Calculated properties

crystal	space group	case	theory	remark	result	observed
δ′-Ti2N	I41/amd	+0.75% biaxial strain in the (001) plane	GGA-PBEsol	-	DOS within ~0.2 eV of EF 0.433 states/eV per atom; E_strained − E_unstrained 1.994 meV atom⁻¹; mean biaxial stress (tension positive) 3.499 GPa	-
PtAg3	P2/m	-	rSCAN	-	atomic volume 17 A^3/atom	-
Pb3SeTe2	P-3m1	at 1 GPa	GGA-PBE	-	atomic volume 33 A^3/atom	-
CuNi	No. 187	-	RPBE	doubtful: it includes the strain energy of another functional's geometry	total energy with respect to the CuPt structure type 13.35 meV atom⁻¹	-
PtIrO4	No. 65	-	vdW-DF	-	calculated band-gap energy 0.0 eV	-
PtVSe4	No. 10	P = 1 GPa	r2SCAN+rVV10	-	total magnetic moment per atom 0.2 μB/atom	-
HfMg2GeO6	No. 146	-	r²SCAN	-	calculated band-gap energy 4.7 eV	-
Ti2NbHfO8	No. 65	-	r²SCAN	-	formation enthalpy -3.3 eV atom⁻¹	-
AlIn5P6	No. 115	P = 1.5 GPa	GGA-PBEsol	-	atomic volume 24 A^3/atom	-
Hf3Zr2TiN6	Cm	+0.5% uniaxial strain along [100]	GGA-PBE	-	DOS within ~0.4 eV of EF 0.353 states/eV per atom; E_strained − E_unstrained 0.334 meV atom⁻¹; uniaxial normal stress (compression negative) 2.189 GPa	-
Sn4Pt	No. 68	biaxially strained by -3.6% in the (001) plane	r²SCAN	-	atomic volume 23 A^3/atom	unstrained Sn4Pt (Ccce): volume = 23.39 Å³/atom (diffraction)
t-HfO2	-	+2% equibiaxial strain in (001), other strain components zero	DFT-LDA	-	calculated min. direct gap 4.296 eV	unstrained HfO2 (phase not stated): smallest direct gap = 5.9 eV